Calculated properties

PET-OMat-S (machine-learned potential) predicts that Mg$_{2}$Li (No. 187) has a bulk elastic modulus of 27 GPa.
PET-MAD-S 1.6 (machine-learned potential) gives GaYN$_{2}$ (No. 166) a bulk elastic modulus of 184 GPa.
MACE-MPA-0 (machine-learned potential) gives Ga$_{2}$ZnLi (No. 10) a bulk elastic modulus of 48 GPa.
In experiments on BN (F-43m), the bulk modulus is 369 GPa (cubic). PET-OMAD-S (machine-learned potential) predicts that c-BN has a bulk elastic modulus of 364 GPa.
MACE-MPA-0 (machine-learned potential) predicts that Ba2ZnSeO6 (Fm-3m) has a bulk elastic modulus of 106 GPa.
GFN1-xTB (tight binding) gives Ni$_{3}$PdSi$_{4}$ (No. 6) (remark: doubtful: it relaxed to a cell whose proportions differ from the given one's by over 8%) a bulk elastic modulus of 101 GPa.
In the lab, RuSrO3 (Pnma) shows a bulk modulus of 171.5 GPa (polycrystal, speeds of sound). CHGNet 0.3.0 (machine-learned potential) gives cubic RuSrO$_{3}$ (No. 221) a bulk elastic modulus of 156 GPa.
DFT (PBEsol) gives HfCaO$_{2}$S (No. 123) a bulk elastic modulus of 129 GPa.
SevenNet-l3i5 (machine-learned potential) predicts that BiScBa$_{2}$O$_{6}$ (No. 123) has a bulk elastic modulus of 111 GPa.
Stillinger-Weber (force field) predicts that HgCd$_{2}$Se$_{3}$ (No. 44) has a bulk elastic modulus of 53 GPa.
DFT (PBEsol) gives GaAl2P2As (Imm2) a bulk elastic modulus of 81 GPa.
MACE-MPA-0 (machine-learned potential) predicts that Bi$_{2}$Ni (No. 157) has a bulk elastic modulus of 44 GPa.
DFT (PBEsol) gives LiPt$_{2}$Fe (No. 123) (remark: not the ground state) a bulk elastic modulus of 177 GPa.
PET-OMat-S (machine-learned potential) gives Pb$_{3}$Ge$_{5}$ (No. 156) a bulk elastic modulus of 40 GPa.
When ZrH2 (I4/mmm) is measured, the bulk modulus is 125 GPa. SevenNet-l3i5 (machine-learned potential) predicts that epsilon-ZrH$_{2}$ (No. 139) has a bulk elastic modulus of 140 GPa.
GFN1-xTB (tight binding) gives Sn$_{5}$Si$_{3}$ (No. 156) a bulk elastic modulus of 47 GPa.
GFN1-xTB (tight binding) predicts that Ti$_{4}$CN$_{3}$ (No. 12) has a bulk elastic modulus of 243 GPa.
rigid-ion Morse (force field) gives SnZnO$_{3}$ (No. 155) a bulk elastic modulus of 160 GPa.
DFT (PBE) gives In3AlN4 (P3m1) a bulk elastic modulus of 127 GPa.
PET-MAD-S 1.6 (machine-learned potential) gives TaNbC2 (P-6) a bulk elastic modulus of 264 GPa.
Experiment gives SnO2 (Pbcn) a bulk modulus of 199 GPa (powder, X-ray diffraction in a diamond anvil cell). DFT (PBEsol) predicts that alpha-PbO2-type SnO$_{2}$ has a bulk elastic modulus of 183 GPa.
PBE+D3 predicts that PbSnCl6 (R3) has a bulk elastic modulus of 13 GPa.
MACE-MPA-0 (machine-learned potential) gives Ge2Sn4S3Se3 (P2/m) a bulk elastic modulus of 56 GPa.
PET-OMAD-S (machine-learned potential) predicts that Al$_{4}$PN$_{3}$ (No. 215) has a bulk elastic modulus of 157 GPa.